First-principles data

Q: What does r2SCAN give for LuCuZnS3 (R3m)?
A: The formation energy is -1.33 eV per atom.

Q: What does r²SCAN+rVV10 give for Sr2AcN2 (P-3m1)?
A: The formation energy is -0.97 eV per atom.

Task: estimate the PBEsol result for LaRhIn (P-62m).
Answer: formation energy -0.71 eV per atom

Q: What does r²SCAN+rVV10 give for Sr3In4Pb (Cmcm)?
A: The formation energy is -0.64 eV per atom.

Q: What does r²SCAN+rVV10 give for K5AuAs2 (P63/mmc)?
A: The formation energy is -0.55 eV per atom.

Task: estimate the r2SCAN result for AgCu2AsTe4 (I-42m).
Answer: formation energy -0.05 eV per atom

Q: What does r²SCAN+rVV10 give for Ca2P (R-3m)?
A: The formation energy is -1.00 eV per atom.

Q: What does r2SCAN give for cubic zirconium monocarbide?
A: The formation energy is -1.00 eV per atom.
Measurements on ZrC (Fm-3m) find a formation enthalpy of -197 kJ/mol (fcc metal sublattice, 298 K).

Q: What does PBE give for KMg2In4 (Cmmm)?
A: The formation energy is -0.09 eV per atom.

Q: What does r2SCAN give for Sr2BiVO6 (Cmc21)?
A: The formation energy is -2.68 eV per atom.

Q: What does r²SCAN+rVV10 give for Na2InGaS4 (I-4)?
A: The formation energy is -1.09 eV per atom.

Task: estimate the r2SCAN result for sodium hydrogen selenide (Pmc21).
Answer: formation energy -0.67 eV per atom
In the lab, NaHSe (II, R-3m) shows a formation enthalpy of -27.8 kcal/mol.

Q: What does r2SCAN give for KCa3(CO3)2F3 (P321)?
A: The formation energy is -2.75 eV per atom.

Q: What does r2SCAN give for LaPtGe2 (Cmcm)?
A: The formation energy is -1.01 eV per atom.

Q: What does r2SCAN give for potassium tetrabromoplatinate (P4/mmm)?
A: The formation energy is -1.30 eV per atom.
Measurements on it find a formation enthalpy of -915 kJ/mol, or -1.355 eV/atom (298 K).

Q: What does r2SCAN give for HfTiTc (Cmcm)?
A: The formation energy is -0.42 eV per atom.

Q: What does r2SCAN give for AuBe5-type LuCu5?
A: The formation energy is -0.19 eV per atom.
In experiments on it, the formation enthalpy is -112.8 kJ/mol (powder, direct synthesis calorimetry).

Task: estimate the r2SCAN result for Rh3Zn2Al2 (I4/mmm).
Answer: formation energy -0.85 eV per atom

Task: estimate the HSE06 result for CsAlTe2 (I-42d).
Answer: formation energy -0.93 eV per atom

Task: estimate the r²SCAN+rVV10 result for Sr2Nb5O9 (P4/mmm).
Answer: formation energy -2.85 eV per atom

Task: estimate the r2SCAN result for YPd2Be2 (P4/mmm).
Answer: formation energy -0.59 eV per atom

Task: estimate the r2SCAN result for BaGa3Al (I-4m2).
Answer: formation energy -0.47 eV per atom

Q: What does r²SCAN+rVV10 give for LaHCl (R-3m)?
A: The formation energy is -1.69 eV per atom.

Q: What does r2SCAN give for barium hexaselenohypodiphosphate (P21/c)?
A: The formation energy is -1.21 eV per atom.